DFT results

Compound & Space group & Case & Theory & Remark & Result & experiment \\
\hline
AlN in the flat-layer P6_3/mmc-type hexagonal structure (planarity imposed), with Ca on 25% and Hf on 25% of cation sites & - & zero stress, one Al$_{24}$Ca$_{12}$Hf$_{12}$N$_{48}$ special quasirandom structure (SQS) & DFT (LDA) & not checked against measurements & lattice constant a 3.553 Å; lattice constant c 4.420 Å & - \\
polar orthorhombic (Pca2_1) ZrO$_{2}$, Y on 6.25% of cation sites, Ga on 6.25% of cation sites, compensating O vacancies on 3.12% of O sites & - & zero stress, one Zr$_{28}$Y$_{2}$Ga$_{2}$O$_{62}$ special quasirandom structure (SQS) & DFT-PBEsol & not checked against measurements & lattice constant a 5.240 Å; lattice constant b 5.073 Å; lattice constant c 5.084 Å & - \\
Gd-doped layered hexagonal AlN (8.33% of cation sites, layers held flat) & - & zero stress, one Al$_{44}$Gd$_{4}$N$_{48}$ special quasirandom structure (SQS) & r²SCAN+rVV10 & not checked against measurements & lattice constant a 3.352 Å; lattice constant c 4.266 Å & - \\
silicon-doped wurtzite AlN (6.25% of the cation sites) with 2.08% compensating cation vacancies & - & (0001) film, -1% biaxial strain, one Al$_{44}$Si$_{3}$N$_{48}$ SQS & DFT (r2SCAN) & not checked against measurements & lattice constant a 3.067 Å; lattice constant c 4.999 Å & - \\
tetragonal tungsten silicide & I4/mmm, no. 139 & - & RPBE & - & lattice constant a 3.2433 Å; lattice constant c 7.8982 Å & a = 3.212, c = 7.835 Å (MoSi2 type) \\
wurtzite GaN with In on 33.3% of the cation sites & - & (0001) film at -2% biaxial strain, one quasi-random Ga32In16N48 cell & DFT (LDA) & not checked against measurements & lattice constant a 3.203 Å; lattice constant c 5.377 Å & - \\
AlN in the flat-layer P6_3/mmc-type hexagonal structure (planarity imposed), with Mg on 12.5% and Hf on 12.5% of cation sites & - & zero stress, one Al$_{36}$Mg$_{6}$Hf$_{6}$N$_{48}$ special quasirandom structure (SQS) & DFT (r2SCAN) & not checked against measurements & lattice constant a 3.383 Å; lattice constant c 4.260 Å & - \\
ZB GaN containing 33.3% zinc and 16.7% tantalum (cation basis) & - & zero stress, one Ga$_{24}$Zn$_{16}$Ta$_{8}$N$_{48}$ special quasirandom structure (SQS) & r²SCAN+rVV10 & not checked against measurements & lattice constant a 4.579 Å & - \\
Ga-doped layered hexagonal Al$_{0.75}$Sc$_{0.25}$N (16.7% of cation sites, layers held flat) & - & epitaxial constraint: wurtzite-phase (0001), biaxial strain -1%, single quasirandom configuration, Al$_{28}$Sc$_{12}$Ga$_{8}$N$_{48}$ & r²SCAN+rVV10 & not checked against measurements & lattice constant a 3.195 Å; lattice constant c 4.621 Å & - \\
polar orthorhombic HfO$_{2}$ (space group 29) with cation-site Mg at 9.38% and compensating O vacancies on 4.69% of the O sublattice & - & zero stress, one Hf$_{29}$Mg$_{3}$O$_{61}$ special quasirandom structure (SQS) & DFT (LDA) & not checked against measurements & lattice constant a 5.134 Å; lattice constant b 4.980 Å; lattice constant c 5.006 Å & - \\
Zn-Ti co-doped wurtzite AlN with 16.7% Zn and 16.7% Ti on the cation sites & - & (0001) film, -1% biaxial strain, one Al$_{32}$Zn$_{8}$Ti$_{8}$N$_{48}$ SQS & DFT (r2SCAN) & not checked against measurements & lattice constant a 3.136 Å; lattice constant c 5.078 Å & - \\
polar orthorhombic ZrO$_{2}$ (space group 29) with cation-site Ga at 6.25% and compensating O vacancies on 1.56% of the O sublattice & - & (001) film, -2% biaxial strain, one Zr$_{30}$Ga$_{2}$O$_{63}$ SQS & DFT (LDA) & not checked against measurements & lattice constant a 5.093 Å; lattice constant b 4.907 Å; lattice constant c 5.097 Å & - \\
polar orthorhombic (Pca21) ZrO2 with Mg on 3.12% of the cation sites and compensating vacancies on 1.56% of the O sites & - & (001) film at -3% biaxial strain, one quasi-random Zr31MgO63 cell & DFT (r2SCAN) & not checked against measurements & lattice constant a 5.119 Å; lattice constant b 4.918 Å; lattice constant c 5.210 Å & - \\
Pca2₁ ZrO$_{2}$ with La on 6.25% and Mo on 3.12% of the cation sites & - & zero stress, one Zr$_{29}$La$_{2}$MoO$_{64}$ special quasirandom structure (SQS) & DFT-PBEsol & not checked against measurements & lattice constant a 5.287 Å; lattice constant b 5.091 Å; lattice constant c 5.108 Å & - \\
ZB Al$_{0.67}$Sc$_{0.33}$N:Ti,C (2.08% of cations replaced by Ti, 2.08% of anions by C) & - & zero stress, one Al$_{31}$Sc$_{16}$TiCN$_{47}$ special quasirandom structure (SQS) & DFT (r2SCAN) & not checked against measurements & lattice constant a 4.546 Å & - \\
Zn-Si co-doped wurtzite GaN with 8.33% Zn and 8.33% Si on the cation sites & - & zero stress, one Ga$_{40}$Zn$_{4}$Si$_{4}$N$_{48}$ special quasirandom structure (SQS) & r²SCAN+rVV10 & not checked against measurements & lattice constant a 3.162 Å; lattice constant c 5.157 Å & - \\
polar orthorhombic HfO$_{2}$ (space group 29) with cation-site Er at 6.25% and compensating O vacancies on 1.56% of the O sublattice & - & (111) film, -2% biaxial strain, one Hf$_{30}$Er$_{2}$O$_{63}$ SQS & DFT-PBEsol & not checked against measurements & lattice constant a 5.190 Å; lattice constant b 4.997 Å; lattice constant c 5.048 Å & - \\
rock salt AlN with Sc on 4.17% of the cation sites & - & stress-free, one quasi-random Al46Sc2N48 cell & DFT (LDA) & - & lattice constant a 4.033 Å & - \\
Ga-doped wurtzite Al$_{0.67}$Sc$_{0.33}$N with Ga on 16.7% of cation sites & - & (0001) film, -2% biaxial strain, one Al$_{24}$Sc$_{16}$Ga$_{8}$N$_{48}$ SQS & r²SCAN+rVV10 & not checked against measurements & lattice constant a 3.204 Å; lattice constant c 5.164 Å & - \\
ZB AlN containing 4.17% beryllium and 4.17% hafnium (cation basis) & - & zero stress, one Al$_{44}$Be$_{2}$Hf$_{2}$N$_{48}$ special quasirandom structure (SQS) & DFT (LDA) & not checked against measurements & lattice constant a 4.352 Å & - \\
Ti2AlC MAX phase & P63/mmc & - & DFT-PBEsol & - & lattice constant a 3.0374 Å; lattice constant c 13.6355 Å & a = 3.04, c = 13.6 Å (powder, XRD) \\
polar orthorhombic Hf$_{0.25}$Zr$_{0.75}$O$_{2}$ (space group 29) with cation-site Ca at 3.12% and compensating O vacancies on 1.56% of the O sublattice & - & zero stress, one Zr$_{24}$Hf$_{7}$CaO$_{63}$ special quasirandom structure (SQS) & DFT-PBEsol & not checked against measurements & lattice constant a 5.253 Å; lattice constant b 5.047 Å; lattice constant c 5.084 Å & - \\
wurtzite ZnO with Mg on 41.7% of the cation sites & - & stress-free, one quasi-random Zn28Mg20O48 cell & DFT (LDA) & not checked against measurements & lattice constant a 3.210 Å; lattice constant c 5.105 Å & - \\
rutile TiO$_{2}$ & - & (001) layer locked in plane to the WO$_{2}$ lattice, I$\bar{4}$ space group, parent rutile cell with b ≥ a & r²SCAN+rVV10 & not checked against measurements & lattice constant a 4.887 Å; lattice constant b 4.887 Å; lattice constant c 2.876 Å; volume per formula unit 34.35 Å³ & - \\
polar orthorhombic (Pca21) ZrO2 with Sr on 6.25% of the cation sites and compensating vacancies on 3.12% of the O sites, with the dopants filling adjacent cation planes in turn, normal to the polar phase's c axis & - & stress-free, Zr30Sr2O62 cell & r²SCAN+rVV10 & not checked against measurements & lattice constant a 5.275 Å; lattice constant b 5.086 Å; lattice constant c 5.133 Å & - \\
hafnium(III) nitride & Fm$\bar{3}$m, no. 225 & - & RPBE & - & lattice constant a 4.573 Å & a = 4.53 Å (cF8, powder, made by milling Hf in nitrogen) \\
V-substituted orthorhombic Pca2_1 ZrO$_{2}$ (V on 12.5% of cation sites) compensated by vacancies on 3.12% of cation sites & - & zero stress, one Zr$_{27}$V$_{4}$O$_{64}$ special quasirandom structure (SQS) & r²SCAN+rVV10 & not checked against measurements & lattice constant a 5.313 Å; lattice constant b 5.017 Å; lattice constant c 5.080 Å & - \\
BaAlGeF & P4/nmm, no. 129 & - & DFT (r2SCAN) & - & lattice constant a 4.227 Å; lattice constant c 9.894 Å & - \\
zinc blende GaN with Er on 8.33% of the cation sites & - & stress-free, one quasi-random Ga44Er4N48 cell & DFT-PBEsol & not checked against measurements & lattice constant a 4.554 Å & - \\
La-doped layered hexagonal GaN (8.33% of cation sites, layers held flat) & - & zero stress, one Ga$_{44}$La$_{4}$N$_{48}$ special quasirandom structure (SQS) & DFT (r2SCAN) & not checked against measurements & lattice constant a 3.375 Å; lattice constant c 4.889 Å & - \\
Zn-Sn co-doped wurtzite AlN with 8.33% Zn and 8.33% Sn on the cation sites & - & zero stress, one Al$_{40}$Zn$_{4}$Sn$_{4}$N$_{48}$ special quasirandom structure (SQS) & DFT (LDA) & not checked against measurements & lattice constant a 3.130 Å; lattice constant c 5.019 Å & - \\
zinc-blende-type Al$_{0.83}$Sc$_{0.17}$N alloyed with Ga at a cation fraction of 50% & - & zero stress, one Ga$_{24}$Al$_{16}$Sc$_{8}$N$_{48}$ special quasirandom structure (SQS) & DFT-PBEsol & - & lattice constant a 4.515 Å & - \\